First-principles data

Compound	Symmetry	Case	Method	Remark	Result	experimental value
rhombohedral Sb	R-3m	-	PET-OMAD-S (machine-learned potential)	-	volume 29.8 Å³/atom	volume 29.99 Å³/atom (78 K, diffraction)
Sr<sub>2</sub>Si	Pnma	-	DFT-PBEsol	-	volume 32.0 Å³/atom	volume 33.35 Å³/atom (diffraction)
Si3CGe2	Imm2	P substituting for Ge, 10% P	DFT-PBE	-	density of states within about 0.4 eV of the Fermi level 0.109 states/eV per atom	-
ordered In<sub>0.5</sub>Al<sub>0.5</sub>As	R3m	Sn substitutional on As (Sn<sub>As</sub>) (next to 1 Al and 3 In), 12.5% Sn substitution	rSCAN	-	calculated gap between filled and empty levels 0.000 eV	-
Te2Se	C2	(100) surface, 10.8 Å film	DFT-PBEsol	-	surface energy 0.22 J/m2	-
LiCoPO4	I-4	(100) surface, 9.5 Å film	DFT-PBEsol	-	largest spin moment on one atom 2.543 μB	-
YInV2O8	I-4	neutral V vacancy (site 2 of 2), 24-atom cell	DFT-r2SCAN	-	mean outward shift of the defect site's first shell of neighbours 0.254 Å; largest shift of a host atom 0.324 Å	-
PtPd5Si3	Amm2	neutral Pd vacancy (site 2 of 3), 36-atom cell	DFT-PBE	-	density of states within about 0.4 eV of the Fermi level 0.226 states/eV per atom	-
ordered HgSe<sub>0.5</sub>Te<sub>0.5</sub>	R3m	neutral interstitial Te (Te<sub>i</sub>), 28-atom supercell, referenced to the pure elements	DFT-PBEsol	-	formation energy 1.21 eV	-
ordered CsCl<sub>0.5</sub>Br<sub>0.5</sub>	P4/mmm	S substitutional on Br (S<sub>Br</sub>), 25% S doping, +1.2% biaxial strain in the (001) plane	DFT-PBEsol	-	calculated widest gap near the Fermi level 3.664 eV; calculated gap between filled and empty levels 0.000 eV	-
CdHgZnS<sub>3</sub>	P3m1	neutral Zn vacancy defect (v<sub>Zn</sub>), supercell of 24 atoms	PBE+D3	doubtful: the moment doesn't fit the electron count, so bands are partly filled on this k-mesh	net spin moment of the cell 0.588 μB; largest spin moment on one atom 0.108 μB	-
half-Heusler MgCuSn	-	-	DFT (LDA)	-	density of states within about 0.2 eV of the Fermi level 0.334 states/eV per atom; mean Fermi velocity 10.27 10⁵ m/s	-
Zr<sub>2</sub>Fe	I4/mcm	neutral interstitial Fe (Fe<sub>i</sub>), supercell of 24 atoms	DFT-r2SCAN	-	density of states within about 0.4 eV of the Fermi level 0.891 states/eV per atom	-
β-NbNO(001) surface	-	5.1 Å thick film	DFT-PBEsol	-	ionization potential 6.86 eV	-
GaAlNP	P3m1	Si substituting for Ga (next to 4 N), 1 in 8	DFT-PBEsol	-	lattice constant a 3.639 Å; lattice constant c 11.37 Å; mean distance from the doped site to its 4 nearest neighbours 1.768 Å; change in volume per atom 5.021 %	-
YSc<sub>2</sub>Al<sub>2</sub>N<sub>5</sub>	R3m	neutral Sc vacancy defect (v<sub>Sc</sub>) (site 2 of 2), 40-atom supercell, referenced to the pure elements	SevenNet-0 (machine-learned potential)	-	formation energy 7.84 eV	-